First-principles data

crystal; symmetry; system; functional; remark; result; expt.
Y2ZnGeN4; #82; fixed Sc2ZnGeN4 cell; AM05; -; calculated energy gap 2.5 eV; -
ordered Hf0.5Zr0.5O2; #65; under biaxial strain of +0.5% in the (100) plane; DFT-PBEsol; -; "min. optical phonon freq. at Γ (imag. as negative) 108.6 cm⁻¹; average lattice thermal conductivity at 300 K 17.32 W/mK; Tr(κL)/3 at 300 K with zero isotopic mass variance 17.47 W/mK"; -
Hg4SeTe3; P-4m2; -; PET-MAD-S 1.6 (machine-learned potential); -; enthalpy of formation -0.2 eV per atom; -
BSF; #11; -; RPA@r²SCAN; -; enthalpy of formation -1.6 eV per atom; -
Cu2Sb; #194; -; MACE-MPA-0 (machine-learned potential); -; enthalpy of formation 0.2 eV per atom; Cu2Sb (P4/nmm): formation enthalpy = -12.6 kJ/mol (298 K)
HfZrMo2Ge2; I4mm; -; MACE-MPA-0 (machine-learned potential); -; enthalpy of formation -0.5 eV per atom; -
Pd2InGa; Fm-3m; on the lattice of Pd2InAl; DFT (LDA); -; "density of states N(E) averaged over approximately EF ± 0.2 eV 0.365 states/eV per atom; mean Fermi velocity ⟨vF⟩ 8.996 10⁵ m/s"; -
TaRuAs; #216; -; r²SCAN+rVV10; -; atomic volume 17 Å3/atom; -
TiTaCu; #129; pressure: 9 GPa; GAM; -; density of states N(E) averaged over approximately EF ± 0.2 eV 0.967 states/eV per atom; -
Sr2SnPbSi; Pm; on the lattice of Sr2SnSiGe; PET-MAD-S 1.6 (machine-learned potential); without LO-TO splitting; top zone-centre optical mode 332 cm⁻¹; -
ScGaAl2N4; #25; -; PET-OMAD-S (machine-learned potential); -; atomic volume 12 Å3/atom; -
SnHf2SiO8; #12; -; DFT-r2SCAN; doubtful: two programs disagree under PBEsol; "isotropic Poisson ratio (VRH) 0.277; isotropic aggregate VP 7.115 km s⁻¹"; -
Na2TiWN4; I-4; -; MACE-MPA-0 (machine-learned potential); -; atomic volume 15 Å3/atom; -
SrPbCu2O2Se2; #156; -; optPBE-vdW; -; enthalpy of formation -1.1 eV per atom; -
CoNi3Cu2; #156; -; DFT-PBEsol; -; atomic volume 11 Å3/atom; -
Hf2MoSi6; #21; -; rSCAN; -; atomic volume 15 Å3/atom; -
ordered In0.8Al0.2P; #160; -; DFT-HSE06; -; "lattice parameter a 4.111 Å; c 50.41 Å; density ρ 4.328 g cm⁻³; average nearest-neighbor distance 2.493 Å"; -
MoN; #194; +1% uniaxial deformation along [0001]; DFT-HSE06; -; atomic volume 10 Å3/atom; unstrained MoN (P63mc): volume = 10.01 Å³/atom (diffraction)
C3GeSi6; R3m; -; LAK; -; density of states N(E) averaged over approximately EF ± 0.2 eV 0.133 states/eV per atom; -
LaCoH6; R-3m; -; DFT-PBEsol; -; "min. optical phonon freq. at Γ (imag. as negative) 103.7 cm⁻¹; direction-averaged optical dielectric constant 8.514; orientationally averaged refractive index in the long-wavelength limit 2.918; double refraction (ne − no) 0.058"; -
Sc2RuPd; #123; -; AM05; doubtful; density of states N(E) averaged over approximately EF ± 0.2 eV 0.309 states/eV per atom; -
MgZrCu4; F-43m; -; PET-OMat-S (machine-learned potential); -; "isotropic aggregate VP 4.953 km s⁻¹; transverse elastic wave velocity in the polycrystal 2.636 km s⁻¹; Debye temperature from elastic constants 358.9 K"; -
Fe7Pt; #229; fixed Fe7Ni cell; DFT-PBEsol; without LO-TO splitting; top zone-centre optical mode 374 cm⁻¹; -
tetragonal YNbO4; -; -0.75% uniaxial deformation along [001]; DFT-r2SCAN; -; εs 19; -
Cd4HgSeTe4; #82; +1.2% uniaxial deformation along [110]; DFT-PBEsol; without LO-TO splitting; top zone-centre optical mode 173 cm⁻¹; -
BaMn2Bi2O; #123; -; DFT-r2SCAN; -; "density of states N(E) averaged over approximately EF ± 0.4 eV 0.445 states/eV per atom; frequency of the highest optical mode at Γ in the computed cell 411.7 cm⁻¹; highest spin magnetic moment among all atomic sites 3.968 μB"; -
Pb3SnSe3Te; #160; (0001)-plane biaxial strain: -3%, cell clamped out of plane; DFT-HSE06; -; calculated energy gap 0.2 eV; -
RhNi2Co3; #123; -; DFT-PBEsol; -; magnetization M 1.2 Bohr magnetons per atom; -
CsKS2; Imm2; -; SevenNet-0 (machine-learned potential); -; enthalpy of formation -0.9 eV per atom; -
CaCo2SiSb; I4mm; -1.2% biaxial strain in the (001) plane; DFT-r2SCAN; -; "density of states N(E) averaged over approximately EF ± 0.2 eV 0.464 states/eV per atom; strain energy 2.434 meV atom⁻¹; mean in-plane stress (negative in compression) -2.155 GPa"; -
V2Pd; #12; -; DFT-PBEsol; -; atomic volume 13 Å3/atom; -
Ba2CaZn3O3S3; #146; under biaxial strain of -3% in the (0001) plane; DD-r²SCANH; -; calculated energy gap 4.7 eV; -